Crystal & Symmetry & Method & Average volume per atom [Å³ per atom] & experiment \\
\hline
YNbOTe2 & R-3m & HSE06+D3 & 20.7 & - \\
tetragonal yttrium iridium germanide (Y$_2$Ir$_3$Ge$_5$) & P4/mnc, no. 128 & DFT (r2SCAN) & 17.5 & - \\
rhombohedral titanium carbide (TiC$_4$) & R$\bar{3}$m, no. 166 & DFT (r2SCAN) & 7.2 & - \\
tetragonal Ni-Cd-Zn-Al compound Ni$_3$CdZn$_2$Al$_{12}$ & I4/mcm, no. 140 & DFT (r2SCAN) & 15.5 & - \\
BiSbSe3 & R3m & r2SCAN+rVV10 & 28.2 & - \\
orthorhombic CuAsTeSe & Pnma, no. 62 & r2SCAN+rVV10 & 24.3 & - \\
hexagonal Nb$_2$B$_2$C & P$\bar{6}$m2, no. 187 & DFT (r2SCAN) & 10.0 & - \\
tetragonal zinc antimonide (ZnSb$_2$) & P4$_3$2$_1$2, no. 96 & r2SCAN+rVV10 & 26.8 & - \\
Cs4MgBi2 & R-3m & DFT (r2SCAN) & 59.6 & - \\
Lu5Y5Ni4Pt4Au2Sn2Bi4Sb4 & I-4 & DFT (r2SCAN) & 23.1 & - \\
tetragonal V-Cu-Zn compound V$_3$CuZn & P4/nmm, no. 129 & DFT (r2SCAN) & 13.3 & - \\
cubic gadolinium zirconium oxide (Gd$_2$Zr$_2$O$_7$) & Fd$\bar{3}$m, no. 227 & DFT (r2SCAN) & 13.4 & - \\
Sn3Ge & C2 & DFT (r2SCAN) & 33.0 & - \\
monoclinic BiIn$_7$Sb$_2$Te$_6$ & C2, no. 5 & hybrid DFT (HSE06) & 36.4 & - \\
CaCuO2 & Cmcm & r2SCAN+U & 12.0 & - \\
orthorhombic Mo$_2$O$_5$Cl$_2$ & Cmc2$_1$, no. 36 & DFT (r2SCAN) & 18.4 & - \\
monoclinic Li$_5$Ag$_2$CuMg$_4$Ge$_4$Te$_{16}$ & P2, no. 3 & DFT (r2SCAN) & 31.3 & - \\
tetragonal AgCdSbSe$_4$ & I$\bar{4}$, no. 82 & r2SCAN+rVV10 & 27.2 & - \\
t-HfO$_2$ & - & hybrid DFT (HSE06) & 11.1 & HfO2 (P21/c): volume 11.53 Å³/atom (diffraction) \\
cubic iron silicide (Fe$_3$Si) & Pm$\bar{3}$n, no. 223 & revTPSS & 11.0 & Fe3Si (Fm-3m): volume 11.34 Å³/atom (diffraction) \\
PtAu4 & I4/m & DFT (r2SCAN) & 17.0 & - \\
cadmium telluride (CdTe) & - & hybrid DFT (HSE06) & 35.5 & volume 34.01 Å³/atom (diffraction) \\
orthorhombic Ho-Sc-Hg compound HoScHg & Pnma, no. 62 & DFT (PBEsol) & 23.9 & - \\
tetragonal magnesium vanadium oxide (MgVO$_2$) & I4$_1$/amd, no. 141 & r2SCAN+U & 9.7 & - \\